DFT results

formula; symmetry; method; modulus of elasticity in shear [GPa]; modulus of elasticity [GPa]; expt.
Al3CdLiSb4; P-42m; r2SCAN+rVV10; 30; 75; -
Ti7N8; Fm-3m; r2SCAN meta-GGA; 200; 480; -
marcasite-type OsSb2; -; r2SCAN meta-GGA; 99; 240; -
hexagonal La2O2S; -; r2SCAN+rVV10; 54; 139; -
Tl2MgNiAl14F48; R3m; r2SCAN meta-GGA; 53; 129; -
Nb4Sr5O15; P321; r2SCAN meta-GGA; 62; 160; -
rhombohedral ZrPbO3; R3m; r2SCAN+rVV10; 59.5; 156; -
YbNiSi2; Cmcm; r2SCAN meta-GGA; 65; 165; -
KMgHF2; P2/m; r2SCAN+rVV10; 46; 110; -
GaCsSi7Te12; P1; DFT (PBEsol); 3; 7; -
MgSiN2; Pmc21; r2SCAN meta-GGA; 97; 247; MgSiN2 (Pna21): shear modulus 113 GPa (powder), Young's modulus 281 GPa (ceramic)
ZnSb2O6; P-31m; r2SCAN meta-GGA; 58; 154; -
ScGd3O6; P21/c; r2SCAN meta-GGA; 66; 173; -
Mn2Pb7Si6O21; P-1; r2SCAN meta-GGA; 32; 80; -
Ta7Ca6N14; P-1; r2SCAN meta-GGA; 138; 335; -
TeSe; C2/m; r2SCAN+rVV10; 12; 33; -
AlRbO2; Pbca; r2SCAN meta-GGA; 43; 108; -
MoO3; Ama2; r2SCAN+U; 40; 92; -
β-FeP4; -; r2SCAN meta-GGA; 126; 294; -
BiPbK; Pnma; r2SCAN+rVV10; 3; 10; -
Mo2TcSi; P42/mmc; r2SCAN meta-GGA; 128; 332; -
Al3V8B11O33; R32; r2SCAN meta-GGA; 87; 229; -
In5Se2S4; R-3m; r2SCAN+rVV10; 17; 46; -
MnCd3O4; Pm-3m; r2SCAN+U; 55; 148; -